DFT results

Q: What does PBEsol+SOC give for hcp ruthenium metal?
A: The density of states within about 0.2 eV of the Fermi level is 0.775 states/eV per atom and the mean Fermi velocity is 6.959 10⁵ m/s.

Task: estimate the SevenNet-0 (machine-learned potential) result for Pt2SbAs [P-6m2] (+2% biaxial strain in the (0001) plane, other dimensions held).
Answer: energy relative to the unstrained cell 12.85 meV/atom and mean in-plane stress, positive in tension 4.852 GPa

Q: What does PET-OMat-S (machine-learned potential) give for trigonal Fe8WMoTi2 [P3m1]?
A: The volume is 12 Å³/atom.

Q: What does GGA-PBEsol give for TaCo2 [Fd-3m] (-1% biaxial strain in the (111) plane)?
A: The volume is 12 Å³/atom.
Measurements on unstrained TaCo2 (Fd-3m) find a volume of 12.59 Å³/atom (diffraction).